Computed values

When unstrained CaAl2S4 (Fddd) is measured, the band gap is 4.83 eV (single crystal, 13 K, optical absorption). At the DFT-HSE06 level, CaAl2S4 (I422) (on the lattice of SrAl2S4) shows a theoretical smallest valence-to-conduction band gap at the same k-point of 4.785 eV.

At the DFT-HSE06 level, B₄P₂AsSb (Amm2) shows a theoretical smallest valence-to-conduction band gap at the same k-point of 1.418 eV.